- HfRu3B (space group Pm-3m): r2SCAN meta-GGA unscreened plasma energy of free electrons 4.40 eV, lowest plasmon 13.58 eV, sunlight absorbed by an opaque piece 52 %, daylight through a 10 nm film 28 %, mean interband ε2 from 800 to 2500 nm 18
- ZrIrSb (space group F-43m): r2SCAN meta-GGA bulk over shear modulus 2.11, longitudinal sound speed 5.00 km/s, transverse sound speed 2.69 km/s, mean sound speed 3.00 km/s, Debye temperature 323 K, minimum lattice thermal conductivity 0.76 W/(m K) [measured: longitudinal speed of sound = 4.479 km/s (polycrystal, 97% dense, 295 K, ultrasonic measurement), transverse speed of sound = 2.486 km/s (polycrystal, 97% dense, 295 K, ultrasonic measurement), Debye temperature = 297 K (polycrystal, 97% dense, from elastic constants, from ultrasonic sound speeds)]
- Pt4TiMg3 (space group P4/mmm): r2SCAN meta-GGA shear modulus 66.1 GPa, Young's modulus 172 GPa, Poisson ratio 0.30, density 12.1 g/cm³, hydrostatic bulk modulus 145 GPa, universal anisotropy index 0.73
- Ru4CaSi2 (space group Cmmm): r2SCAN meta-GGA elastic constant (C44) 120 GPa, elastic constant (C55) 151 GPa, elastic constant (C66) 131 GPa
- CaSr5Ba6 (space group Immm): r2SCAN meta-GGA (remark: metallic, and in good metals electrons carry most of the heat) bulk over shear modulus 1.53, longitudinal sound speed 2.56 km/s, transverse sound speed 1.51 km/s, mean sound speed 1.68 km/s, Debye temperature 127 K, minimum lattice thermal conductivity 0.20 W/(m K)
- Al2AuTi2 (space group P4/mbm): r2SCAN meta-GGA volume 16.6 Å³ per atom
- IrTlPbH6 (space group P3m1): HSE06 hybrid DFT computed band gap 2.85 eV
- K4As2O5 (space group Cm): r2SCAN meta-GGA electron density of states mass 2.7 m_e, effective density of conduction states at 300 K 1.1e+20 per cm³, distance to the next conduction band 0.39 eV, hole mass 6.1 m_e, hole density of states mass 4.8 m_e, effective density of valence states at 300 K 2.6e+20 per cm³
- AuTmBaTe3 (space group Cmcm): r²SCAN+rVV10 shifted to the HSE06 gap refractive index at long wavelengths 2.98, electronic permittivity 8.86, refractive index at 589 nm 3.43, birefringence at long wavelengths 0.106, birefringence at 589 nm 0.149, onset of direct absorption at 1 per μm 1.86 eV
- VRh6Ir2 (space group C2/m): r2SCAN meta-GGA resistivity times mean free path along worst axis 11.4 ×10⁻¹⁶ Ω m²
- beta-MoO3: r2SCAN meta-GGA electron mass (at 2° from c) 0.33 m_e, electron mass (along b) 1.3 m_e, electron mass (at 2° from the normal to the bc plane) 1.4 m_e
- AuYCsTe3 (space group Cmcm): r²SCAN+rVV10 nearest neighbours (Au–Te) 2.74 Å, nearest neighbours (Y–Te) 3.07 Å, nearest neighbours (Cs–Te) 3.79 Å